Ti3NbN4 (space group P4/mmm), (110) slab, 8.6 Å film / DFT (PBE) / D(E) averaged from about 0.2 eV below to about 0.2 eV above EF 0.464 states/eV per atom
rock-salt lead selenide (space group Fm-3m) / DFT (r2SCAN) / volume per atom 29.5 Å^3/atom [lab value: volume = 28.45 Å³/atom (120 K, diffraction)]
Mg2TiGeO6 (space group R3) / hybrid DFT (HSE06) / calculated electronic band gap 5.09 eV
CSi3 (space group P-4m2), neutral Si vacancy (next to 2 C), 32-atom cell / PBE+D3 / D(E) averaged from about 0.4 eV below to about 0.4 eV above EF 0.199 states/eV per atom
InGaO3 (space group R32), neutral vacant In site, 40-atom cell / DFT (PBE) / net μ_spin per cell 2.999 μ_B / maximum site-projected spin moment 0.424 μ_B
Ta5NbC6 (space group C2/m), (100) slab, 14.2 Å film / DFT (r2SCAN) / D(E) averaged from about 0.2 eV below to about 0.2 eV above EF 0.355 states/eV per atom
Fe5CoPd2Ni2 (space group P2/m), neutral Fe-on-Ni antisite, 30-atom cell / DFT (PBE) / mean radial displacement of the defect's first coordination shell (positive outward) 0.011 Å / largest displacement of a host atom 0.044 Å
Fe4SbAs (space group P4mm) / DFT (PBEsol) / D(E) averaged from about 0.4 eV below to about 0.4 eV above EF 1.006 states/eV per atom / near-EF spin polarization -37.93 % / maximum site-projected spin moment 2.482 μ_B
Ga6PAs5 (space group P3m1) / MACE-MPA-0+D3(BJ) (machine-learned potential) / bulk modulus 79 GPa
In2Ga3AlAs5P (space group Cm) / DFT (PBEsol) / density 5.033 g/cc / mean nearest-neighbor separation 2.457 Å / lattice parameter a 15.14 Å / lattice parameter b 4.061 Å / lattice constant c 9.723 Å / lattice parameter β (conventional cell) 105.9 deg
TiGaSb (space group Fdd2), (100) surface, 6.6 Å film / PET-OMat-S (machine-learned potential) / surface energy σ 1.08 J m-2
GeSiC (space group P3m1), (11-20) slab, 4.9 Å film / DFT (PBEsol) / calculated electronic band gap 0.00 eV
Y2Lu2SO5 (space group C2) / DFT (PBE) / CBM effective mass 0.40 m_0
TaSbO4F2 (space group I-42m) / DFT (PBEsol) / density 5.648 g/cc / mean nearest-neighbor separation 1.936 Å / lattice parameter a 5.576 Å / lattice constant c 15.31 Å / average distance d_avg from Ta to the 6 nearest atoms 1.948 Å / average distance d_avg from Sb to the 6 nearest atoms 1.956 Å
B1 lanthanum antimonide / DFT (r2SCAN) / D(E) averaged from about 0.4 eV below to about 0.4 eV above EF 0.105 states/eV per atom
BiIn2SbTe6, sheet / PBEsol+D3(BJ) (remark: doubtful) / E_vac − E_VBM 5.24 eV
germanium triphosphide (space group R-3m) / PET-MAD-S 1.6 (machine-learned potential) / E_form 0.04 eV/atom
MgSn2GeO4 (space group Pm) / rVV10 (remark: doubtful: the cell and its end members may not have kept one structure) / ΔE_mix vs. Amm2 MgSn3O4 and Amm2 MgGe3O4 7.357 meV/atom
α-alumina / DFT (LDA) / volume per atom 8.3 Å^3/atom [lab value: volume = 8.50 Å³/atom (diffraction)]
GeSi3 (space group P2_1/m), (010) slab, 5.8 Å film, hydrogen-capped / hybrid DFT (HSE06) / E_vac − E_VBM 5.61 eV
Ge2BiSb3Te8 (space group P1), neutral Cu interstitial, 28-atom cell, from the pure elements / DFT (r2SCAN) (remark: doubtful: it includes the strain energy of another functional's geometry) / E_form 0.58 eV
Ti4N4SO (space group Cm), Si atom occupying a N lattice site (site 1 of 2), 1 in 12 / DFT (r2SCAN) / calculated largest gap near EF 0.484 eV / calculated HOMO-LUMO gap 0.000 eV
Ge5S2Te3 (space group Cm), (010) slab, 6.0 Å film / DFT (PBEsol) / mean nearest-neighbor separation 2.520 Å / film thickness (nucleus to nucleus) 4.138 Å / min. internuclear distance 2.226 Å
InGaAlAs3 (space group P3m1), neutral vacant Al site, 24-atom cell / AM05 / calculated largest gap near EF 0.296 eV / calculated HOMO-LUMO gap 0.000 eV